crystal; space group; method; result; observed
V₄AuSnC₂; P6̄m2, No. 187; GGA-PBEsol; "C33 315.5 GPa; C44 89.77 GPa; Poisson's ratio νH in the Hill approximation 0.294; polycrystalline longitudinal sound velocity 5.901 km/s; polycrystalline shear wave velocity 3.187 km/s; Debye temperature (elastic) 455.2 K"; -
Pt2Mo-type VNi₂; -; r²SCAN; "electronic density of states near the Fermi level (within about 0.2 eV) 0.815 states/eV per atom; Fermi-surface average of vF 3.646 10⁵ m/s; Drude plasma energy ħω_p averaged over directions 5.441 eV; ⟨ρλ⟩ (orientational average) 6.851 10⁻¹⁶ Ω m²"; -
CuC₄N₂H₄Cl₂; C2/m, No. 12; rVV10; cell volume per atom 11.5 Å³ per atom; volume = 11.75 Å³/atom (295 K, diffraction)
Hf₂TaSe₂Te₄; P3m1, No. 156; rVV10; lowest zone-centre optic mode frequency (negative when imaginary) 18.17 1/cm; -